First-principles data

O1-NiO2 in P-3m1 by HSE06+D3 → theoretical lowest direct band-gap energy E_dir 2.841 eV
hexagonal diamond Si in P63/mmc, +0.5% uniaxial strain along [0001] by HSE12 → theoretical lowest direct band-gap energy E_dir 2.084 eV, strain energy E_s 0.325 meV per atom, tension-positive uniaxial stress 1.109 GPa; vs measured: unstrained Si (phase not stated): smallest direct gap 3.4 eV (4.2 K, at Γ point)
tetragonal Br5GaK4 in I4, +3% biaxial strain in the (001) plane, other dimensions held by WC → theoretical lowest direct band-gap energy E_dir 3.412 eV
monoclinic AlB3Ga2N2P4 in Cm by DFT-PBEsol (remark: doubtful: the gap is so narrow that the bands may be crossed or inverted) → theoretical lowest direct band-gap energy E_dir 0.074 eV
antifluorite Li2Te in Fm-3m by hybrid DFT (HSE06) → theoretical lowest direct band-gap energy E_dir 4.049 eV
wurtzite AsGa, -1% biaxial strain in the (11-20) plane by optB88-vdW → theoretical lowest direct band-gap energy E_dir 0.427 eV; vs measured: unstrained AsGa (sphalerite, F-43m): band gap 1.42 eV (298 K)
MgCd2S3 in P3m1, -3% biaxial strain in the (0001) plane, other dimensions held by HISS → theoretical lowest direct band-gap energy E_dir 3.048 eV
orthorhombic AuBHg2S2Se2 in Pmn21 by r2SCANh → theoretical lowest direct band-gap energy E_dir 1.508 eV
Ca2Sn3O8 in C2/m, +2% uniaxial strain along [010] by DD-r2SCANH → theoretical lowest direct band-gap energy E_dir 5.907 eV
ilmenite-type O3SnZn in R-3 by hybrid DFT (HSE06) → theoretical lowest direct band-gap energy E_dir 3.498 eV; vs measured: optical gap 3.7 eV (at an unstated temperature, by optical absorption)
orthorhombic CsF4KRb2 in Imm2 by r2SCAN+D3(BJ) → theoretical lowest direct band-gap energy E_dir 5.670 eV
tetragonal In2S2Se in I41md by DFT (r2SCAN) → theoretical lowest direct band-gap energy E_dir 2.155 eV